Computed values

With SG4, we obtain for intermetallic Cu₂Ga₂Sn in P3̄m1, #164 a volume of 17 Å³ per atom.
With hybrid DFT (HSE06), we obtain for Sc3YGaN5 in Imm2 a volume of 12 Å³ per atom.
Calculations on Zr5Cu3 in P4/mmm (+0.5% biaxial strain in the (001) plane) with EAM (force field) yield a volume of 19 Å³ per atom.
With hybrid DFT (HSE06), we obtain for silver lithium titanium sulfide (Ag₂Li₂TiS₄) in I4̄2m, #121 a volume of 21 Å³ per atom.
Calculations on Cu₄Cd₂SnSiS₂Se₆ in Cm, #8 (uniaxial strain ∥ [001]: +2%) with hybrid DFT (HSE06) yield a volume of 23 Å³ per atom.
Calculations on MoF₆ (molybdenum hexafluoride) in R3̄, #148 with r2SCAN+D3(BJ) yield a volume of 14 Å³ per atom. Experimentally, MoF6 (Pnma) has a volume of 14.16 Å³/atom (diffraction).
With r2SCAN+rVV10, we obtain for Bi₄SSeTe₄ in R3m, #160 (uniaxial strain ∥ [112̄0]: +2%) a volume of 33 Å³ per atom.
Calculations on Rb₆OSe₂ in P3̄m1, #164 with DFT (r2SCAN) yield a volume of 33 Å³ per atom.